| Formula | Symmetry | Case | measured | Method | Remark | Highest phonon wavenumber at q = 0 (without LO–TO splitting) [cm-1] |
|---|---|---|---|---|---|---|
| SbPSe | No. 71 | - | - | DFT-r2SCAN | without LO-TO splitting | 532 |
| paramontroseite VO2 | - | +2.4% (010) biaxial strain | unstrained VO2 (low-temperature phase, P21/c): highest zone-centre phonon = 710 cm⁻¹ (infrared-active, E perpendicular to a_m, infrared spectroscopy) | DFT-r2SCAN | without LO-TO splitting | 592 |
| MgCd2S2Se | Imm2 | - | - | PBEsol+D3(BJ) | without LO-TO splitting | 355 |
| LiNbO3-type ZnGeO3 | - | - | - | DFT-r2SCAN | without LO-TO splitting | 751 |
| MgZn3SeTe3 | R3m | - | - | PET-MAD-S 1.6+D3(BJ) (machine-learned potential) | without LO-TO splitting | 292 |
| Rh2Nb | No. 227 | - | - | HSE12 | without LO-TO splitting | 347 |
| InPO4 | No. 65 | shear strain of +3.6% between the [010] and [100] directions | - | DFT-HSE06 | without LO-TO splitting | 896 |
| hexagonal La2O3 | - | - | highest zone-centre phonon = 408 cm⁻¹ (single crystal, Raman spectroscopy) | DFT-PBEsol | without LO-TO splitting | 438 |
| LiNa2S3 | No. 8 | - | - | DFT-r2SCAN | without LO-TO splitting | 464 |
| CaYIrRh3 | R3m | +3.6% shear strain between [0001] and [1-100] | - | CHGNet 0.3.0 (machine-learned potential) | without LO-TO splitting | 196 |
| Ga4N3As | No. 156 | +3% uniaxial deformation along [1-100], cell otherwise fixed | - | PET-MAD-S 1.6 (machine-learned potential) | without LO-TO splitting | 647 |
| ZnMg4S3Se2 | No. 160 | - | - | PET-OMAD-S (machine-learned potential) | without LO-TO splitting | 389 |
| Al4AuPt5Ca2 | No. 65 | -0.75% [001] uniaxial strain | - | DFT-PBEsol | without LO-TO splitting | 434 |
| Al2Zn2Gd | No. 139 | - | - | DFT-PBEsol | without LO-TO splitting | 300 |
| AlMo2VN4 | No. 156 | - | - | PET-OMAD-S (machine-learned potential) | without LO-TO splitting | 809 |
| Tl2Ga2In3P7 | No. 160 | - | - | DFT-r2SCAN | without LO-TO splitting | 365 |
| PSF3 | No. 31 | - | - | PBEsol+D3 | without LO-TO splitting | 915 |
| Ni4Mg2AsP3 | No. 38 | shear strain of +1.8% between the [100] and [001] directions | - | DFT-r2SCAN | without LO-TO splitting | 481 |
| Ba2LaZrO6 | C2/m | - | - | PET-MAD-S 1.6 (machine-learned potential) | without LO-TO splitting | 648 |
| L12 Al3Zr | - | - | - | PET-OMat-S (machine-learned potential) | without LO-TO splitting | 314 |
| In6Cu2YLa | No. 38 | - | - | MACE-MPA-0 (machine-learned potential) | without LO-TO splitting | 224 |
| Hf2MoN3 | Immm | - | - | DFT-r2SCAN | without LO-TO splitting | 561 |
| A15 Fe | Pm-3n | +2.4% biaxial strain in the (001) plane, other dimensions held | - | DFT-r2SCAN | without LO-TO splitting | 378 |
| Ga7P3As3Sb | No. 160 | -1.2% [0001] uniaxial strain | - | DFT-r2SCAN | without LO-TO splitting | 382 |